Calculated properties

tetragonal Fr2CaAt4 (space group I4/mmm) was studied in PBEsol ΔSCF, scaled to measurement, where its estimated energy of the first Ce³⁺ 4f–5d absorption band equals 3.19 eV.
Within r²SCAN, Ti4O4N (space group I4/m) is found to have a magnetization M of 0.00 Bohr magnetons per atom.
Within HSE06 with spin-orbit coupling where it matters, at 300 K, chalcopyrite AgAlS2 (space group I-42d) is found to have a hole density-of-states effective mass (HSE06) of 5.80 m_e.
CsLa8Zn4Si3AsO9 (space group P21/m) was studied in r²SCAN, where its magnetization M equals 0.00 Bohr magnetons per atom.
Within r2SCAN0, NbO(AsO4) (space group P4/n) is found to have a calculated bandgap of 6.24 eV.
Within r²SCAN, triclinic La7Mn5Os4O24 (space group P1) is found to have a maximum atomic magnetic moment μ_max of 4.07 μB, a saturation magnetisation μ_0M_s of 0.37 T and an energy by which FM order is favored over the best competing order of 9 meV per magnetic atom.
trigonal Bi2Te2S (space group P-3c1) was studied in rev-vdW-DF2, where its ΔH_f equals -0.29 eV atom⁻¹.
The (010) face of orthorhombic Sr5NiPd2Zn2 (space group Cmcm) (treated as non-magnetic) was studied in r²SCAN, where its surface energy per unit area equals 0.36 J/m^2.